Calculated properties

In the lab, LaScO3 (Pnma) shows a refractive index of 2.15 (film, ellipsometry at 400 nm).
Task: estimate the GGA-PBEsol result for lanthanum scandate [P3m1] (in the LaYO$_3$ lattice).
Answer: lowest zone-centre optic mode frequency (negative when imaginary) 115.9 cm-1, mean electronic dielectric constant ε$_∞$ 4.957, n$_{avg}$ (long-wavelength limit, mean over directions) 2.227 and optical anisotropy Δn (n$_e$ − n$_o$) -0.041

Measurements on KNbO3 (P4mm) find a volume of 12.98 Å³/atom (diffraction).
Task: estimate the GGA-PBE result for rhombohedral potassium niobate [R3m] (initial space group R3m).
Answer: mean atomic volume 13.4 Å³ per atom

Task: estimate the GGA-PBE result for antifluorite sodium sulfide [Fm-3m] (+1.6% isotropic strain within the (001) plane).
Answer: lowest zone-centre optic mode frequency (negative when imaginary) 175.0 cm-1

When MgTiO3 (R-3) is measured, the bulk modulus is 161 GPa (single crystal, high-pressure single-crystal X-ray diffraction).
Q: What does rigid-ion Morse (force field) give for magnesium titanate [R-3] (in the MgSiO$_3$ lattice)?
A: The bulk modulus K is 308 GPa.

Task: estimate the GGA-PBEsol result for Tl$_3$AsSe$_2$S [Cm] ((001) biaxial strain, ε$_∥$ = +2.25%, ε$_⊥$ = 0).
Answer: average nearest-neighbor distance ⟨d$_{NN}$⟩ 2.645 Å, minimum distance from As to its nearest neighbors 2.254 Å and longest As–neighbour distance in the first coordination sphere 2.430 Å

Q: What does PET-OMat-S (machine-learned potential) give for rock salt tantalum carbide ((001) biaxial strain, ε$_∥$ = -3%, ε$_⊥$ = 0)?
A: The elastic strain energy is 59.07 meV atom⁻¹ and the direction-averaged in-plane stress σ$_{ip}$ (positive for tension) is -30.30 GPa.

Q: What does DFT-LDA give for Cd$_2$ZnCl$_6$ [P-3m1]?
A: The formation enthalpy is -1.26 eV per atom.

Q: What does GGA-PBEsol give for MgZnSe$_2$ [P3m1] (+1.6% isotropic strain within the (0001) plane)?
A: The calculated energy gap is 1.29 eV.

Task: estimate the GGA-PBE result for ZrAlB4 [Pmmm] (-1% biaxial strain in the (001) plane).
Answer: longest Zr–neighbour distance in the first coordination sphere 2.478 Å and strain perpendicular to the (001) plane 0.412 %

Task: estimate the DFT-LDA result for a free-standing 2D crystal of SnBiSbS$_4$ (remark: doubtful).
Answer: CBM depth below vacuum 5.53 eV

Measurements on unstrained CsPbBr3 (Pnma) find a hole mass of 0.24 m_e (single crystal, angle-resolved photoelectron spectroscopy).
Task: estimate the GGA-PBE result for cubic CsPbBr3 [Pm-3m] (+1.2% uniaxial strain along [110]).
Answer: hole effective mass (harmonic mean over directions) 0.183 m_e, elastic strain energy 0.281 meV atom⁻¹ and axial stress under uniaxial loading (tensile positive) 0.175 GPa

Task: estimate the GGA-PBEsol result for AlB$_3$N$_2$P$_2$ [Amm2].
Answer: formation enthalpy -0.23 eV per atom